crystal	space group	functional	remark	total magnetic moment per atom [μB/atom]	measured
CdCuAgSiS4	I-4	HSE06+D3	-	0.00	-
BeCu7	Fm-3m	r2SCAN	-	0.00	-
GaInMgO4	Imma	r2SCAN	-	0.00	-
SrAl2S4	Cccm	r2SCAN	-	0.00	-
CuGeSiP3	Cc	r2SCAN	-	0.00	-
scheelite-type calcium molybdate	I4_1/a	r2SCAN	-	0.00	-
Ta4Ti	C2/m	r2SCAN	-	0.00	-
SnHgLi2Se4	I-42m	r2SCAN+rVV10	-	0.00	-
Ir3LuB2	P6/mmm	r2SCAN	-	0.00	-
Li2KSb	Pmmn	r2SCAN+rVV10	-	0.00	-
tetragonal tungsten bronze Ta5Ba3O15	-	r2SCAN	-	0.00	-
SrCu2Ga	R-3m	r2SCAN	-	0.00	-
UCuP2	I4/mmm	r2SCAN	-	0.57	net moment 0.245 μB/atom (by magnetic measurements, on a single crystal)
Co10FeB3	Fm-3m	r2SCAN	-	1.24	-
Zn2Sr	P6/mmm	r2SCAN	-	0.00	-
AlSc3NiS7	P6_3	r2SCAN	-	0.00	-
BePt2Fe	I4/mmm	r2SCAN	-	0.99	-
Ir3Ba2O8	C2/m	r2SCAN	-	0.00	-
Ca2H3Br	P-3m1	r2SCAN	-	0.00	-
V2OF8	P2/c	r2SCAN+U	-	0.00	-
Eu3Si4P6	P2_1/m	r2SCAN	the magnetic order is undecided	1.61	-
SrIr3Ge2	P6/mmm	r2SCAN	-	0.00	-
ordered Sr0.75Ca0.25TiO3	C2	r2SCAN	-	0.00	-
ZnAg2GeTe4	I-4	HSE06+D3	-	0.00	-
NbCu3O4	I-42m	r2SCAN	-	0.00	-
spinel magnesium scandium selenide	Fd-3m	r2SCAN	-	0.00	-
KNOF2	Pnma	r2SCAN	-	0.00	-
Fe5B2	Cmmm	revTPSS	-	1.52	-
Hf3GeO8	I-42m	HSE06	-	0.00	-
CuAlGeS4	I-4	r2SCAN+rVV10	-	0.00	-
AlCo2Ge	Fm-3m	r2SCAN	-	0.34	-
Zn3NaKO4	Cm	r2SCAN	-	0.00	-